DFT results

formula	space group	system	functional	remark	result	measured
Ba2ZrRuO6	P4/mmm	-	PBEsol	not the ground state	density of states within about 0.2 eV of the Fermi energy 0.444 states/eV per atom; spin polarization near the Fermi level 7.21 %; largest on-site spin moment 0.476 μ_B	-
Pb2TiSnO6	Pmm2, orthorhombic	+3.38% shear strain between [100] and [001]	PBEsol	doubtful	me* 0.70 m_e	-
TaSbSe5	Cmcm, orthorhombic	-	PBEsol	-	density 3.681 g/cm3; ⟨dNN⟩ 2.526 Å; length of lattice vector a 8.351 Å; b-axis lattice constant 15.88 Å; cell parameter along the c axis 9.492 Å; ⟨dNN⟩ (Se site, 2-fold coordination) 2.671 Å	-
Pb2ZrTiO6	I4mm, tetragonal	+0.75% biaxial strain in the (001) plane	PBEsol	-	ΔE vs. the undeformed cell 0.985 meV/atom; average of the two in-plane principal stresses (tension taken as positive) 1.760 GPa	-
ordered Mg0.5Zn0.5O	P3m1, trigonal	at 16 GPa	rigid-ion Morse (force field)	-	cell volume per atom 10.1 Å^3/atom	-
MnZn2Te3	Cm, monoclinic	+1.6% uniaxial strain along [100], other dimensions held	PBE	-	net magnetization 0.00 μB per atom	-
GaBNP	Pmn21	-	WC	doubtful: it includes the strain energy of another functional's geometry	formation energy from the elements -0.47 eV per atom	-
InBN2	P3m1, trigonal	-	AM05	without LO-TO splitting	highest-frequency Γ mode without LO–TO splitting 1137 cm^-1	-
MoRuN2	P3m1	at 10 GPa	r2SCAN	-	cell volume per atom 9.8 Å^3/atom	-
FeCoNb2O8	Cm, monoclinic	-	r2SCAN	-	net magnetization 0.08 μB per atom	-
Li2PtF6	P4_2/mnm, tetragonal	+2% biaxial strain in the (001) plane	PBEsol	-	length of lattice vector a 4.729 Å; cell parameter along the c axis 9.064 Å; density 5.292 g/cm3; ⟨dNN⟩ 1.969 Å; distance from platinum to the closest atom in its first coordination shell 1.952 Å; longest center-to-vertex distance in the Pt coordination polyhedron 1.956 Å	unstrained Li2PtF6 (Na2SnF6 type, P21/c): density 5.41 g/cm³ (X-ray); unstrained Li2PtF6 (P42/mnm): a = 4.643, c = 9.123 Å (150 K, diffraction)
auricupride (AuCu3)	-	-	PBE	-	formation energy from the elements -0.04 eV per atom	formation enthalpy -29 kJ/mol (320 K)
delta2-MoN	-	+1.5% biaxial strain in the (0001) plane, other dimensions held	PBE	-	density of states within about 0.2 eV of the Fermi energy 0.501 states/eV per atom; ⟨vF⟩ 6.628 10⁵ m/s; ΔE vs. the undeformed cell 10.08 meV/atom; average of the two in-plane principal stresses (tension taken as positive) 10.80 GPa	-
BeZn4Se5	I-4m2, tetragonal	-	LAK	doubtful: it includes the strain energy of another functional's geometry	formation energy from the elements -0.88 eV per atom	-
TiZr2S6	-	isolated sheet, -2.4% uniaxial strain in its plane, at right angles to a shortest lattice vector	r2SCAN	-	CBM depth below vacuum 5.59 eV	-
L12 Pd3Fe	Pm-3m	+2.4% biaxial strain in the (001) plane, other dimensions held	PET-OMat-S (machine-learned potential)	-	ΔE vs. the undeformed cell 17.54 meV/atom; average of the two in-plane principal stresses (tension taken as positive) 7.529 GPa	-
ZnBi2Te4	-	isolated sheet, +3.6% biaxial strain in its plane	PBE	doubtful	hole effective mass mh* harmonically averaged over directions 1.538 m_e	-
InGaAsSb	Pmm2, orthorhombic	-	LDA	-	formation energy from the elements -0.16 eV per atom	-
ScGaAl2O6	R3, rhombohedral	-	PBEsol	-	hole effective mass mh* harmonically averaged over directions 1.635 m_e	-
MgTe3	P-42_1m, tetragonal	-2% biaxial strain in the (001) plane	PBEsol	-	ΔE vs. the undeformed cell 7.898 meV/atom; average of the two in-plane principal stresses (tension taken as positive) -1.925 GPa	-
ordered MoS1.5Se0.5	-	isolated sheet	PBEsol	-	hole effective mass mh* harmonically averaged over directions 0.605 m_e	-
K2IBr	P4/mmm	-	r2SCAN+D4	doubtful	hole effective mass mh* harmonically averaged over directions 0.871 m_e	-
ordered Hf0.25Zr0.75Si	Pmmm, orthorhombic	-	PBE	-	cell volume per atom 18.2 Å^3/atom	-
rock-salt PbTe	Fm-3m, cubic	-	GW (G0W0 from LDA)	-	calculated lowest direct bandgap 1.058 eV	smallest direct gap 0.32 eV (rocksalt, 300 K, direct)
SrCd2As2	P-3m1	on the lattice of SrCd2P2	PBEsol	-	calculated lowest direct bandgap 0.400 eV	-
Ba2NBr	R-3m	-	PBE+D3(BJ)	-	cell volume per atom 29.1 Å^3/atom	-
linnaeite (Co3S4)	-	-	revPBE	-	density of states within about 0.4 eV of the Fermi energy 0.606 states/eV per atom	-
ScCdInO4	R3m, rhombohedral	+2.4% biaxial strain in the (0001) plane	PBEsol	-	cell volume per atom 14.1 Å^3/atom	-
rock-salt NaBr	-	-	PBE	-	static dielectric constant κ 7.2	static permittivity 6.37
orthorhombic SiSe2	-	-1.5% biaxial strain in the (001) plane	r2SCAN+D3(BJ)	-	lowest optical phonon frequency at Γ (imaginary shown as negative) 57.74 cm^-1	-
AgPb4O4Cl	P4/n, tetragonal	-1.5% biaxial strain in the (001) plane	rev-vdW-DF2	-	ΔE vs. the undeformed cell 2.192 meV/atom; average of the two in-plane principal stresses (tension taken as positive) -0.927 GPa	-
W2TeO9	Cmmm, orthorhombic	+4.5% shear strain between [100] and [001]	PBE	-	ΔE vs. the undeformed cell 5.796 meV/atom; shear stress τ 2.717 GPa	-